With DFT (LDA), we obtain for Cd5Sn (R32, No. 155) a near-Fermi-level density of states (DOS, window half-width ≈ 0.2 eV) of 0.399 states/eV per atom.
With DFT-PBE, we obtain for TaNbBi2 (Imm2) an average volume per atom of 23 Å³ per atom.
With revPBE, we obtain for FePdPtNi (Pmmm) (on the lattice of FeCoPtNi) a net spin moment of 1.1 Bohr magnetons per atom.
Calculations on ZnTiO3 (Pna21) (+1.5% biaxial strain in the (001) plane) with DFT-PBE yield a b lattice parameter of 5.164 Å, a c lattice constant of 7.592 Å, a crystallographic density Dx of 5.034 g/cm³, an average distance from each atom to its closest neighbor of 1.897 Å and an ε⊥ (normal to the (001) plane) of -1.064 %. Measurements on unstrained ZnTiO3 (R-3) find a density of 5.12 g/cm³ (298 K).
Calculations on HgTe2Zn (R3m, No. 160) (+2% biaxial strain in the (11-20) plane) with DFT-PBEsol yield a c lattice constant of 44.62 Å, a crystallographic density Dx of 6.769 g/cm³, an average distance from each atom to its closest neighbor of 2.719 Å, a minimum distance from Hg to its nearest neighbors of 2.802 Å, a longest Hg bond length in the first coordination shell of 2.831 Å and an ε⊥ (normal to the (11-20) plane) of -1.625 %.
With revPBE+D3(BJ), we obtain for Al2BGa3N6 (Cm, No. 8) a computed E_gap of 3.1 eV.
With PET-OMAD-S (machine-learned potential), we obtain for BGaSb2 (R3m, No. 160) an average volume per atom of 23 Å³ per atom.
With DFT-PBE, we obtain for MnSe2Zn (P3m1, No. 156) (-2.4% biaxial strain in the (11-20) plane) a net spin moment of 1.2 Bohr magnetons per atom.
With GFN1-xTB (tight binding), we obtain for Ga4P3As (Amm2) an average volume per atom of 23 Å³ per atom.
Calculations on Y2WN2O2 (P-6m2) (at 2.5 GPa) with MACE-MPA-0 (machine-learned potential) yield an average volume per atom of 14 Å³ per atom.
Calculations on anatase O2Ti (I41/amd, No. 141) with DFT-PBE yield a wavenumber of the lowest-lying optical phonon at the Brillouin zone centre (negative if imaginary) of 120.5 cm⁻¹.
With RPBE, we obtain for Ba3O9Ti2Zr (Cmmm, No. 65) a formation enthalpy of -3.1 eV atom⁻¹.
With PBE+D3(BJ), we obtain for Os2Se3Te (P3m1) a cell length a of 3.498 Å, a c lattice constant of 11.94 Å, a crystallographic density Dx of 9.777 g/cm³ and an average distance from each atom to its closest neighbor of 2.523 Å.
Calculations on BaMn2O6Sr (P-6m2, No. 187) (-1.2% uniaxial strain along [1-100]) with DFT (r2SCAN) (remark: not the ground state) yield an average volume per atom of 13 Å³ per atom.
With DFT-PBEsol, we obtain for CdO4SnZn (Pmma, No. 51) (-1.5% uniaxial strain along [001]) an average electron effective mass of 0.16 m₀.
With AM05, we obtain for LiNbO3 (Amm2) (remark: doubtful: it includes the strain energy of another functional's geometry) a formation enthalpy of -2.5 eV atom⁻¹. Experiment gives LiNbO3 (hexagonal, R3c) a formation enthalpy of -1365.2 kJ/mol, or -2.8299 eV/atom (298 K).
Calculations on AlO3Sc (R3c, No. 161) (-0.8% biaxial strain in the (0001) plane) with rigid-ion Morse (force field) yield a ΔE vs. the undeformed cell of 1.971 meV per atom and a ⟨σ∥⟩ (tension positive) of -3.971 GPa.
Calculations on Zn3InGaO6 (R3m) with DFT-PBEsol yield an average electron effective mass of 0.11 m₀. Experiment gives Zn3InGaO6 (R-3m) an electron mass of 0.2 m_e (Seebeck coefficient against carrier density).
With DFT (LDA), we obtain for trigonal Te (P3221) a Hill shear modulus of 24.65 GPa, a Hill Young's modulus EH of 61.25 GPa, an energy difference ΔE with respect to the P3121 phase of 0.00 meV per atom and a Voigt-Reuss-Hill Poisson ratio ν_VRH of 0.243. In the lab, it shows a shear modulus of 16.7 GPa (A8), a Young's modulus of 41 GPa and a Poisson's ratio of 0.33 (hexagonal).
Calculations on As3FeKO9 (R3, No. 146) with PBE+U yield a net spin moment of 0.3 Bohr magnetons per atom.
With MACE-MPA-0 (machine-learned potential), we obtain for CMn3Sn (Pm-3m, No. 221) (-2.4% biaxial strain in the (111) plane) a ΔE vs. the undeformed cell of 9.346 meV per atom and a ⟨σ∥⟩ (tension positive) of -5.259 GPa.
With DFT-PBEsol, we obtain for GeSi7C8 (P3m1) (+2% uniaxial strain along [0001]) an average electron effective mass of 0.36 m₀.
Calculations on C54 TiGe2 (Fddd) with DFT (r2SCAN) yield a near-Fermi-level density of states (DOS, window half-width ≈ 0.2 eV) of 0.333 states/eV per atom.
With DFT-PBE, we obtain for Ca3OSi (Imma, No. 74) a cell length a of 6.674 Å, a b lattice parameter of 9.442 Å, a c lattice constant of 6.706 Å, a crystallographic density Dx of 2.583 g/cm³, an average distance from each atom to its closest neighbor of 2.513 Å and a minimum distance from Ca to its nearest neighbors of 2.375 Å. Experiment gives it a = 6.67, b = 9.43, c = 6.67 Å (powder X-ray diffraction, on the paper's own axes).